Q: What does PET-OMat-S+D3(BJ) (machine-learned potential) give for a neutral aluminum-on-indium antisite defect (site 3 of 3) in AlIn<sub>5</sub>P<sub>6</sub> (space group No. 115) (24-atom cell, from the pure elements)?
A: The defect formation energy is -0.8 eV.

Q: What does PBE+D3(BJ) give for a mercury substitutional on gallium (site 2 of 4) in Ga<sub>4</sub>TeSe<sub>3</sub> (space group No. 156) (1 in 16) (remark: doubtful: the moment doesn't fit the electron count, so bands are partly filled on this k-mesh)?
A: The total spin moment per cell is 0.551 μB and the max. atomic spin moment m<sub>s</sub> is 0.081 μB.

Q: What does GGA-PBE give for TiHfSi<sub>2</sub> (space group No. 26)?
A: The formation energy is -0.8 eV per atom.

Q: What does GGA-PBE give for the (001) Ta<sub>3</sub>Ge<sub>2</sub>Si<sub>4</sub> surface (space group No. 21) (13.3 Å film)?
A: The surface energy per unit area is 2.3 J/m^2.

Task: estimate the SCAN result for AlAgTe<sub>2</sub> (space group No. 122) (remark: doubtful: it includes the strain energy of another functional's geometry).
Answer: formation energy -0.4 eV per atom

Task: estimate the r2SCAN meta-GGA result for a scandium substitutional on hafnium in Ti<sub>2</sub>HfC<sub>3</sub> (space group No. 164) (1 in 4).
Answer: a-axis length 3.144 Å, c-axis lattice parameter 7.671 Å, mean distance between the dopant and its 6 nearest neighbours 2.287 Å and ΔV<sub>atom</sub>/V<sub>atom</sub> -0.090 %

Q: What does PBE+D3(BJ) give for Sb substituting for Se (next to 3 W) in TaWSe4 (space group P-6m2) (under +0.5% of biaxial strain in the (0001) plane, 1 in 16) (remark: doubtful)?
A: The average DOS within approximately ±0.4 eV of the Fermi level is 0.454 states/eV per atom.

Task: estimate the r²SCAN+rVV10 result for the (100) Nb<sub>2</sub>CN surface (space group No. 12) (13.4 Å film).
Answer: average DOS within approximately ±0.2 eV of the Fermi level 0.354 states/eV per atom

Task: estimate the GGA-PBEsol result for the (100) surface of θ-Al2O3 (space group C2/m) (17.3 Å film).
Answer: EA 2.6 eV
In the lab, Al2O3 (phase not stated) shows an electron affinity of 1 eV.

Task: estimate the r2SCAN meta-GGA result for the (110) alpha-Ta surface (18.8 Å film).
Answer: calculated band-gap energy 0.0 eV
Experimentally, bulk Ta (Im-3m) has a band gap of 0 eV (a metal, no gap).

Task: estimate the r2SCAN meta-GGA result for a zinc substitutional on indium in AlIn<sub>2</sub>Cu<sub>3</sub>O<sub>6</sub> (space group No. 12) (1 in 6).
Answer: total spin moment per cell 1 μB and max. atomic spin moment m<sub>s</sub> 0.124 μB

Q: What does GGA-PBEsol give for L12 PtFe<sub>3</sub>?
A: The average DOS within approximately ±0.2 eV of the Fermi level is 1.158 states/eV per atom, the mean Fermi speed is 3.181 10⁵ m/s, the spin polarisation of the electronic states near the Fermi level is -36.70 % and the max. atomic spin moment m<sub>s</sub> is 2.577 μB.
Experimentally, PtFe3 (Pm-3m) has an ordered moment of 2.7 μB (for Fe).

Task: estimate the GGA-PBE result for ZnCd<sub>2</sub>S<sub>2</sub>Se (space group No. 156).
Answer: a-axis length 4.131 Å and c-axis lattice parameter 10.25 Å

Task: estimate the GGA-PBE result for the (111) vacancy-ordered double perovskite MoCs<sub>2</sub>Cl<sub>6</sub> surface (12.2 Å film).
Answer: electron work function 5.0 eV

Q: What does GGA-PBEsol give for a neutral chromium-site vacancy in a sheet of CrSiTe<sub>3</sub> (30-atom cell, from the pure elements)?
A: The defect formation energy is 1.9 eV.

Task: estimate the GGA-PBE result for a neutral titanium-site vacancy in AlGaTi<sub>2</sub> (space group No. 47) (32-atom cell, from the pure elements).
Answer: defect formation energy 1.7 eV

Task: estimate the GGA-PBEsol result for In2GaAlSb2As2 (space group Pmm2).
Answer: crystal density 5.244 g cm⁻³, mean nearest-neighbour (NN) spacing 2.580 Å, a-axis length 4.298 Å, lattice parameter b 8.684 Å, c-axis lattice parameter 6.105 Å and mean Sb–neighbor distance (4 nearest neighbors) 2.711 Å

Q: What does PBE+D3(BJ) give for a two-dimensional structure of TiHfN<sub>2</sub>Cl<sub>2</sub> (space group No. 25) (2 layers) (remark: doubtful)?
A: The ionization energy is 5.4 eV.

Task: estimate the GGA-PBEsol result for a slab model of the (001) surface of FeB (about 7 Å thick, with Ga for the outermost B).
Answer: average DOS within approximately ±0.2 eV of the Fermi level 0.716 states/eV per atom, spin polarisation of the electronic states near the Fermi level -35.55 % and max. atomic spin moment m<sub>s</sub> 1.678 μB

Task: estimate the GGA-PBEsol result for a neutral P vacancy (site 2 of 2) in Ti2P (space group P-62m) (27-atom cell, P-rich) (remark: doubtful: it includes the strain energy of another functional's geometry).
Answer: defect formation energy 4.2 eV

Task: estimate the GGA-PBEsol result for the (110) B2 FeCo surface (8.0 Å film).
Answer: average DOS within approximately ±0.2 eV of the Fermi level 0.723 states/eV per atom, spin polarisation of the electronic states near the Fermi level -57.26 % and max. atomic spin moment m<sub>s</sub> 2.890 μB

Q: What does HSE06@PBE give for a sheet of LiNH2O3 (space group P21/c) (1 layer)?
A: The calculated band-gap energy is 4.5 eV.

Q: What does GGA-PBEsol give for YInAlGaO6 (space group R3)?
A: The average electronic part of the relative permittivity is 4.403, the n<sub>avg</sub> (long-wavelength limit, mean over directions) is 2.098 and the extraordinary minus ordinary refractive index is -0.071.

Q: What does GGA-PBEsol give for the (001) tetragonal GeO<sub>2</sub> surface (8.7 Å film)?
A: The EA is 6.4 eV.

Task: estimate the GGA-PBE result for the (10-10) L11 CuPt surface (space group No. 166) (4.7 Å film).
Answer: electron work function 5.2 eV

Q: What does PBE0 give for a neutral argon interstitial defect in SnCd<sub>2</sub>S<sub>3</sub> (space group No. 164) (24-atom cell)?
A: The calculated largest eigenvalue gap in the neighborhood of the Fermi level is 1.521 eV and the calculated highest occupied to lowest unoccupied eigenvalue gap is 1.521 eV.

Q: What does GGA-PBEsol give for the (11-20) AlGaO<sub>3</sub> surface (space group No. 160) (10.8 Å film)?
A: The ionization energy is 6.8 eV.

Task: estimate the GGA-PBE result for PdPt<sub>3</sub>Si<sub>4</sub> (space group No. 26).
Answer: mean atomic volume 15 Å³ per atom

Q: What does GGA-PBEsol give for an arsenic substitutional on sulfur in a sheet of GeS (1 in 16) (remark: doubtful)?
A: The total spin moment per cell is 0.494 μB and the max. atomic spin moment m<sub>s</sub> is 0.047 μB.

Task: estimate the GGA-PBE result for the (11-20) Pt<sub>2</sub>Zr<sub>2</sub>GeSi surface (space group No. 160) (4.4 Å film) (remark: doubtful: the gap is so narrow that the bands may be crossed or inverted).
Answer: calculated direct gap E<sub>g</sub>,dir 0.137 eV

Task: estimate the GGA-PBE result for Pt<sub>3</sub>Pd (space group No. 221) (remark: doubtful).
Answer: average DOS within approximately ±0.4 eV of the Fermi level 1.565 states/eV per atom and ΔH<sub>mix</sub> from the Fm-3m end members Pd and Pt -19.88 meV per atom

Task: estimate the HSE03 result for SnAlN<sub>2</sub>Br (space group No. 119).
Answer: calculated band-gap energy 1.4 eV